Computed values

We ran HSE06@PBE on a sheet of CPH6F and found that its calculated direct gap Eg,dir is 5.878 eV.

Experimentally, NaBiS2 (alloy, Fm-3m) has a band gap of 1.4 eV (nanostructure, optical absorption). We ran HSE06@PBE on sodium bismuth sulfide (NaBiS₂) (#141) (+3% equibiaxial strain in (001), other strain components zero) and found that its calculated direct gap Eg,dir is 1.417 eV.

When ZrPtGe₂ (#26) (constrained to the ZrNiGe₂ lattice) is calculated with DFT (PBEsol), the mean distance to the closest neighbouring atom is 2.546 Å and the average Pt-site bond length (6 nearest neighbors) is 2.544 Å.

We ran DFT (PBE) on Re3Mn3Pt2 (P-6m2) (remark: doubtful) and found that its electronic DOS in a window of about ±0.2 eV centered on the Fermi energy is 0.415 states/eV per atom.

When Hf₂N₂Se (#164) (constrained to the Hf₂N₂S lattice) is calculated with DFT (r2SCAN), the electron band mass is 0.43 m₀.

We ran DFT (PBE) on CuNi (P-6m2) (remark: doubtful) and found that its total magnetic moment per atom is 0.08 Bohr magnetons per atom.

We ran DFT (PBE) on ordered Ga₀.₅Al₀.₅P (#115) (constrained to the InAlP₂ lattice) and found that its mean distance to the closest neighbouring atom is 2.474 Å and its average Ga-site bond length (4 nearest neighbors) is 2.485 Å.

We ran hybrid DFT (HSE06) on a sheet of WS2 (-0.5% uniaxial strain along a shortest lattice vector) and found that its E_vac − E_CBM is 3.76 eV.

When MnZnTiO₄ (#74) is calculated with SevenNet-0 (machine-learned potential) (remark: without LO-TO splitting), the top zone-centre optical mode is 603 1/cm.

When Ga₅AlN₆ (#8) is calculated with PET-OMAD-S (machine-learned potential), the bulk modulus B is 185 GPa.

When MgCd2Zn2Te5 (Imm2) (+2% biaxial strain in the (001) plane) is calculated with DFT (PBEsol), the electron band mass is 0.09 m₀.

We ran MACE-MPA-0+D3(BJ) (machine-learned potential) on ordered ZnSn₀.₅Ge₀.₅O₃ (#146) and found that its isotropic shear modulus μ (Hill approximation) is 86.13 GPa, its Young's modulus (Voigt–Reuss–Hill average) is 224.9 GPa, its second-order elastic constant C11 is 337.7 GPa, its second-order elastic constant C12 is 152.2 GPa, its second-order elastic constant C13 is 124.3 GPa and its second-order elastic constant C33 is 273.4 GPa.

When HfTaNbC₃ (#156) is calculated with DFT (PBE), the volume is 11.6 Å³ per atom.

We ran DFT (r2SCAN) on ordered Sn₀.₄Si₀.₆O₂ (#5) and found that its directionally averaged hole effective mass (harmonic mean) is 3.046 m₀.

When GeSn₂N₄ (#6) is calculated with PET-OMat-S+D3(BJ) (machine-learned potential), the formation enthalpy is 0.07 eV per atom.

When Zr₄Co₂In₅ (#10) ((001) in-plane biaxial strain of +1.5%) is calculated with DFT (PBEsol), the electronic DOS in a window of about ±0.4 eV centered on the Fermi energy is 0.551 states/eV per atom, the E_strain is 4.243 meV atom⁻¹ and the direction-averaged in-plane stress σip (positive for tension) is 2.440 GPa.

As measured, unstrained Sr2GaTaO6 (phase not stated) has a static permittivity of 27 (ceramic, microwave frequency). We ran DFT (PBE) on Sr2GaTaO6 (I4/m) (+0.5% biaxial strain in the (001) plane) and found that its static εr is 32.7.

When ZrSnSe₄ (#10) ((100) in-plane biaxial strain of +3%) is calculated with DFT (PBE), the calculated electronic band gap is 0.00 eV.

We ran SevenNet-l3i5 (machine-learned potential) on half-Heusler VNiSb and found that its formation enthalpy is -0.12 eV per atom.

We ran DFT (PBE) on GeSiO4 (Cc) (-2.4% biaxial strain in the (001) plane, other dimensions held) and found that its mean distance to the closest neighbouring atom is 1.649 Å, its minimum distance from Si to its nearest neighbors is 1.622 Å and its distance from Si to its farthest first-shell neighbor is 1.639 Å.

When PbZnSeTe (P3m1) (on the lattice of PbCdSeTe) is calculated with r2SCAN+rVV10 (remark: doubtful), the electron band mass is 0.20 m₀.

When AlBSb2 (P3m1) is calculated with DFT-LDA, the density of states at the Fermi level is 0.079 states/eV per atom.

When ordered Sc₀.₅In₀.₅N (#123) ([001] axis strained uniaxially by -1.5%) is calculated with PET-OMat-S+D3(BJ) (machine-learned potential), the softest optical mode frequency at q = 0 (negative if unstable) is 159.9 1/cm.

We ran HSE06@PBE on ordered W₀.₇₅Mo₀.₂₅O₃ (#75) ((001) in-plane biaxial strain of +0.75%) and found that its calculated direct gap Eg,dir is 1.823 eV.

Experiment gives unstrained MnN (θ, tetragonally distorted rocksalt, I4/mmm) an ordered moment of 3.3 μB (for Mn, 298 K, neutron powder diffraction). When wurtzite manganese mononitride ((0001) in-plane biaxial strain of +2%) is calculated with DFT (PBEsol), the electronic DOS in a window of about ±0.2 eV centered on the Fermi energy is 0.808 states/eV per atom, the average band velocity magnitude at EF is 2.907 10⁵ m/s, the electron spin polarization in an energy window around EF is -49.07 %, the largest local magnetic moment (spin contribution) is 1.221 μ_B, the E_strain is 5.649 meV atom⁻¹ and the direction-averaged in-plane stress σip (positive for tension) is 4.456 GPa.

We ran DFT (PBEsol) on Pd₇Se₂ (#14) ((010) in-plane biaxial strain of -1.2%) and found that its distance from Se to its farthest first-shell neighbor is 2.785 Å and its lattice strain Δd/d0 of the (010) planes is 1.652 %.

We ran GFN1-xTB (tight binding) on ordered In₀.₅Ga₀.₅N (#8) ([100] axis strained uniaxially by +1.6%) and found that its E_strain is 1.255 meV atom⁻¹ and its σ_uniaxial (tensile > 0) is 1.647 GPa.

When a sheet of Al2SeS (-0.75% biaxial strain in its plane) is calculated with hybrid DFT (HSE06), the calculated direct gap Eg,dir is 3.533 eV.

We ran LAK on TaVSe₅ (#65) and found that its electronic DOS in a window of about ±0.4 eV centered on the Fermi energy is 0.625 states/eV per atom.

When HfZrS4 (P-3m1) is calculated with HSE06@PBE, the calculated direct gap Eg,dir is 2.580 eV.

When ordered Sn₀.₂₅Ge₀.₇₅O₂ (#65) ([001] axis strained uniaxially by -4.5%) is calculated with rigid-ion Morse (force field), the E_strain is 30.83 meV atom⁻¹ and the σ_uniaxial (tensile > 0) is -22.61 GPa.

When ordered Sn₀.₂₅Si₀.₇₅ (#156) is calculated with PET-OMAD-S (machine-learned potential), the softest optical mode frequency at q = 0 (negative if unstable) is 62.48 1/cm.